Computed values

| compound | symmetry | case | method | remark | result | lab value |
|---|---|---|---|---|---|---|
| VNb15 | No. 65 | applied [001]–[100] shear of +4.5% | DFT (PBEsol) | - | density of states within about 0.4 eV of the Fermi level 1.377 states/eV per atom; shear stress 0.960 GPa | - |
| AuPtTaMg | No. 129 | - | r2SCAN meta-GGA | - | density of states within about 0.4 eV of the Fermi level 0.548 states/eV per atom | - |
| K2OsRuF12 | C2 | - | r2SCAN meta-GGA | doubtful: a missing or small moment may come from starting with too little spin, or none | density of states within about 0.4 eV of the Fermi level 1.049 states/eV per atom | - |
| CuSrF4 | No. 63 | - | DFT (PBEsol) | - | density of states within about 0.4 eV of the Fermi level 0.319 states/eV per atom | - |
| Pt2Ta2HfS10 | No. 12 | P = 3 GPa | rev-vdW-DF2 | - | density of states within about 0.4 eV of the Fermi level 0.289 states/eV per atom | - |
| AuSbAs | No. 198 | P = 2 GPa | DFT (PBEsol) | - | density of states within about 0.4 eV of the Fermi level 0.386 states/eV per atom | - |
| ScCoSiC | Pmc21 | - | DFT (PBEsol) | - | density of states within about 0.4 eV of the Fermi level 0.570 states/eV per atom | - |
| Au2PdNi3Ta2 | No. 21 | - | r2SCAN meta-GGA | - | density of states within about 0.4 eV of the Fermi level 0.711 states/eV per atom | - |
| ordered NbWS3.5Te0.5 | No. 156 | - | r2SCAN+D3(BJ) | - | density of states within about 0.4 eV of the Fermi level 0.430 states/eV per atom | - |
| Pt4Zr2HfGe4 | No. 71 | P = 8 GPa | r2SCAN+rVV10 | doubtful: the average over energy may be far from the value at the Fermi level itself, and can even change the other way | density of states within about 0.4 eV of the Fermi level 0.286 states/eV per atom | - |
| Au5Mn2 | No. 12 | non-spin-polarized | TPSS | - | density of states within about 0.4 eV of the Fermi level 1.072 states/eV per atom | - |
| Sn3Zn3Se5Te | No. 12 | - | DFT-LDA | - | density of states within about 0.4 eV of the Fermi level 0.245 states/eV per atom | - |
| Cu3AsS4 | No. 7 | - | DFT-LDA | - | density of states within about 0.4 eV of the Fermi level 0.616 states/eV per atom | - |
| ZrMo3S8 | Imm2 | +2% biaxial strain in the (010) plane, other dimensions held | r2SCAN+D3(BJ) | doubtful: the average over energy may be far from the value at the Fermi level itself, and can even change the other way | density of states within about 0.4 eV of the Fermi level 0.283 states/eV per atom | - |
| Pt5RhMg6 | No. 65 | uniaxial strain ε = -3% along [010] | BEEF-vdW | - | density of states within about 0.4 eV of the Fermi level 0.278 states/eV per atom; energy relative to the unstrained cell 3.402 meV/atom; uniaxial stress, positive in tension -2.326 GPa | - |
| Al6N4PAs | No. 156 | - | DFT (PBEsol) | - | density of states within about 0.4 eV of the Fermi level 0.149 states/eV per atom | - |
| TiSn2 | Fddd | on the lattice of MoSn2 | HSE06 hybrid DFT | - | density of states within about 0.4 eV of the Fermi level 0.491 states/eV per atom | - |
| Hf2Co3Si | P63/mmc | - | optB86b-vdW | - | density of states within about 0.4 eV of the Fermi level 0.820 states/eV per atom | - |
| MoNbSe4 | No. 38 | - | HSE12 | - | density of states within about 0.4 eV of the Fermi level 0.309 states/eV per atom | - |
| PbPtSr | No. 198 | - | DFT (PBEsol) | - | density of states within about 0.4 eV of the Fermi level 0.530 states/eV per atom | - |
| InAl5Pd3Ru3 | No. 35 | - | DFT (PBEsol) | - | density of states within about 0.4 eV of the Fermi level 0.258 states/eV per atom | - |
| TiV2SnS8 | P2/m | - | DFT-LDA | - | density of states within about 0.4 eV of the Fermi level 0.580 states/eV per atom; spin polarisation near the Fermi level 51.04 %; largest spin moment on one atom 1.014 μB | - |
| Ir2Cu4Al9 | P-3m1 | - | DFT (PBEsol) | - | density of states within about 0.4 eV of the Fermi level 0.206 states/eV per atom | - |
| AgBa2Fe2N3 | Cc | - | DFT-LDA | - | density of states within about 0.4 eV of the Fermi level 0.437 states/eV per atom; largest spin moment on one atom 2.381 μB | - |
| ordered NiS0.5Se0.5 | No. 132 | - | WC | - | density of states within about 0.4 eV of the Fermi level 0.769 states/eV per atom; energy relative to the P-4m2 order -2.731 meV/atom | - |
| Ga9Mn3Y | No. 12 | uniaxial strain ε = +1.5% along [001] | r2SCAN meta-GGA | - | density of states within about 0.4 eV of the Fermi level 0.435 states/eV per atom; spin polarisation near the Fermi level -27.33 %; largest spin moment on one atom 3.278 μB | - |
| Pt2CoNi9 | P4/mmm | - | TM | - | density of states within about 0.4 eV of the Fermi level 1.285 states/eV per atom; spin polarisation near the Fermi level -63.90 %; largest spin moment on one atom 1.890 μB | - |
| PtGe6Se3Te4 | No. 160 | - | rev-vdW-DF2 | - | density of states within about 0.4 eV of the Fermi level 0.299 states/eV per atom | - |
| CrBiO3 | Pm-3m | - | N12 | - | density of states within about 0.4 eV of the Fermi level 0.320 states/eV per atom; largest spin moment on one atom 2.495 μB | CrBiO3 (C2/c): ordered moment 2.55 μB (for Cr, by neutron diffraction) |
| CoPt12Re3 | No. 123 | - | DFT (PBEsol) | - | density of states within about 0.4 eV of the Fermi level 1.275 states/eV per atom; spin polarisation near the Fermi level -13.84 %; largest spin moment on one atom 1.888 μB | - |
| ordered Mg0.5Zn0.5Rh2Ga | No. 123 | ordered, space group P4/mmm, 67% unlike pairs | SOGGA | - | density of states within about 0.4 eV of the Fermi level 0.339 states/eV per atom | - |
| Sn3Hf2Te10 | No. 164 | -2% (0001) biaxial strain | rev-vdW-DF2 | - | density of states within about 0.4 eV of the Fermi level 0.470 states/eV per atom; energy relative to the unstrained cell 6.274 meV/atom; mean in-plane stress, positive in tension -1.418 GPa | - |